First-principles data

Task: estimate the GGA-PBEsol result for Ti$_{4}$Ru$_{5}$Ni [#123] (biaxial ε$_{∥}$ = -0.5%, (110) plane).
Answer: volume 14 Å³ per atom

Q: What does GGA-PBEsol give for InAl [#166] (pressurized to 2 GPa)?
A: The volume is 20 Å³ per atom.

Task: estimate the MACE-MPA-0 (machine-learned potential) result for Pb2ZrTiO6 [Pmm2].
Answer: volume 15 Å³ per atom

Q: What does PET-OMAD-S (machine-learned potential) give for TaAlN [#129]?
A: The volume is 13 Å³ per atom.

Task: estimate the r²SCAN+D3(BJ) result for CuInO2 [I4mm] (at 8 GPa).
Answer: volume 12 Å³ per atom
When CuInO2 (R-3m) at ambient pressure is measured, the volume is 13.60 Å³/atom (diffraction).

Task: estimate the GGA-PBEsol result for B3PSb2 [P3m1] (-1% biaxial strain in the (0001) plane).
Answer: volume 16 Å³ per atom

Task: estimate the GGA-PBEsol result for AgInS$_{2}$ [#156].
Answer: volume 24 Å³ per atom
In the lab, AgInS2 (R-3m) shows a volume of 19.76 Å³/atom (diffraction).

Q: What does GFN1-xTB (tight binding) give for In$_{2}$Ga$_{2}$AlAs$_{5}$ [#160] (biaxial ε$_{∥}$ = +3%, (0001) plane)?
A: The volume is 25 Å³ per atom.